| Crystal | Space group | Case | lab value | Theory | Remark | Result |
|---|---|---|---|---|---|---|
| intermetallic TiV3Mn8 | P-4m2, #115 | - | - | PBEsol+DMFT | - | highest long-lived on-site d-electron moment in the paramagnetic (PM) phase 0.461 μ_B; max. d-shell μ_inst 2.029 μ_B; quasiparticle mass enhancement 1/Z 1.478 |
| stannic oxide | C2/m, #12 | same cell size and shape as PbO2 | unstrained SnO2 (rutile, P42/mnm): band gap = 3.7 eV | evGW0@PBEsol | - | calculated E_gap 1.31 eV |
| bcc elemental iron | - | (110) biaxial strain, ε = +3% | unstrained Fe (Im-3m): ordered moment = 2.18 μB (for Fe, spin moment, 3d plus 4s, neutron diffraction) | DFT (r2SCAN) | - | N(E) within ~0.2 eV of EF 0.676 states/eV per atom; average vF 4.950 10⁵ m/s; spin polarization ratio near the Fermi energy -66.89 %; largest atomic spin magnetic moment 2.848 μ_B |
| C7H7Cl2CuN7 | P-1, #2 | - | - | DFT (LDA) | - | largest atomic spin magnetic moment 0.487 μ_B |
| KBaP (potassium barium phosphide) | F-43m, #216 | (110) biaxial strain, ε = -1.2% | - | DFT (PBEsol) | doubtful | hole effective mass (harmonic mean over directions) 1.183 m_0 |
| intermetallic Nb3Ga4 | Immm, #71 | - | - | rMS-RPBEl | - | cell volume per atom 16.4 Å³ per atom |
| Cs2TiClBr5 | I4mm, #107 | - | - | DFT (LDA) | doubtful: it includes the strain energy of another functional's geometry | ΔHf -1.88 eV per atom |
| NiIr2Se4 (nickel iridium selenide) | C2/m, #12 | -2.4% strain applied along the [001] axis | - | optB88-vdW | - | N(E) within ~0.2 eV of EF 0.736 states/eV per atom |
| intermetallic TiMoPd4 | C2/m, #12 | - | - | DFT (PBEsol) | - | incompressibility 222 GPa |
| SrMoO4 | I41/amd | - | - | optB88-vdW | doubtful | hole effective mass (harmonic mean over directions) 6.914 m_0 |
| phi-AgIn2 | - | - | volume = 22.17 Å³/atom (diffraction) | DFT (PBEsol) | - | cell volume per atom 21.8 Å³ per atom |
| intermetallic Ag5Al6 | Immm, #71 | same cell size and shape as Ir5Al6 | - | DFT (LDA) | - | N(E) within ~0.4 eV of EF 0.250 states/eV per atom |
| Cd2Hg2Zn4SeS7 | Pm, #6 | - | - | Stillinger-Weber (force field) | - | cell volume per atom 22.7 Å³ per atom |
| BZO | I4/mcm, #140 | sheared by +6.75% between the [100] and [001] axes | - | rigid-ion Morse (force field) | doubtful | strain energy 17.45 meV atom⁻¹; shear stress component 5.616 GPa |
| CoCu | R-3m | at 10 GPa | - | WC | - | N(E) within ~0.2 eV of EF 0.958 states/eV per atom; average vF 3.465 10⁵ m/s; spin polarization ratio near the Fermi energy -63.15 %; largest atomic spin magnetic moment 1.553 μ_B |
| Au2ZnSiS3Te | Cm, #8 | same cell size and shape as Au2CdSiS3Te | - | DFT (PBEsol) | - | mean nearest-neighbour distance 2.312 angstrom; Zn-site bond length averaged over the 6 nearest neighbours 2.708 angstrom |
| intermetallic RuCo2CuAl4 | I4/mmm, #139 | (001) biaxial strain, ε = -1.5% | - | DFT (PBEsol) | - | N(E) within ~0.2 eV of EF 0.305 states/eV per atom; strain energy 4.038 meV atom⁻¹; half-trace of the in-plane stress tensor (compression negative) -3.722 GPa |
| ScCr2Ge2 | I4/mmm | - | - | DFT (PBEsol) | - | lowest optical-branch frequency at the BZ center (negative for an imaginary mode) 43.52 cm-1 |
| CsNa2VSe4 (cesium sodium vanadium selenide) | I-42m, #121 | - | - | DFT (PBEsol) | - | cell volume per atom 30.9 Å³ per atom |
| UCdO4 | Cmmm | +2.4% uniaxial strain along [001], other dimensions held | - | DFT (PBEsol) | - | ε(0) 16.7 |
| Ba2UP2O10 | C2/m, #12 | (100) biaxial strain, ε = +1.5% | - | PET-MAD-S 1.6 (machine-learned potential) | - | strain energy 1.853 meV atom⁻¹; half-trace of the in-plane stress tensor (compression negative) 1.233 GPa |
| HfV6Mn2 | C2/m | - | - | HISS | - | calculated E_gap 0.00 eV |
| LaScAl2O6 (lanthanum scandium aluminum oxide) | P4/mmm, #123 | - | - | DFT (r2SCAN) | - | a-axis lattice constant 5.242 angstrom; lattice constant c 3.685 angstrom; ρ 5.473 g/cm^3; mean nearest-neighbour distance 1.998 angstrom; smallest first-neighbour distance of scandium 2.575 angstrom; largest Sc–ligand distance in the first coordination shell 2.621 angstrom |
| rock-salt barium monoxide | Fm-3m, #225 | - | - | DFT (LDA) | - | cell volume per atom 20.3 Å³ per atom |
| Pt2Ni3Pb4 | P3m1 | at 3 GPa | - | HSEsol | - | calculated E_gap 0.00 eV |
| TaNbAgCo3 | R3m | - | - | DFT (LDA) | doubtful: it includes the strain energy of another functional's geometry | ΔHf 0.10 eV per atom |
| Th4N2Bi2SO | C222 | +0.5% biaxial strain in the (100) plane | - | SevenNet-l3i5 (machine-learned potential) | - | strain energy 0.524 meV atom⁻¹; half-trace of the in-plane stress tensor (compression negative) 0.722 GPa |
| Pd7Ag4 | C2/m | - | - | DFT (PBEsol) | - | cell volume per atom 15.2 Å³ per atom |
| Sr4Hf3RuO12 (strontium hafnium ruthenium oxide) | P4/mmm, #123 | - | - | DFT (r2SCAN) | - | ΔHf -3.30 eV per atom |
| intermetallic RhCo2Ni8 | C2/m, #12 | (010) biaxial strain, ε = -1.6% | - | DFT (PBEsol) | - | largest Ni–ligand distance in the first coordination shell 2.520 angstrom; lattice strain perpendicular to the (010) planes 1.863 % |
| MgZnS2 (magnesium zinc sulfide) | Pmc2_1, #26 | -1.2% strain applied along the [010] axis | - | TASK | - | hole effective mass (harmonic mean over directions) 0.827 m_0 |
| SrGeF6 | R-3 | - | - | DFT (LDA) | doubtful: it relaxed to a cell whose proportions differ from the given one's by over 8% | cell volume per atom 12.8 Å³ per atom |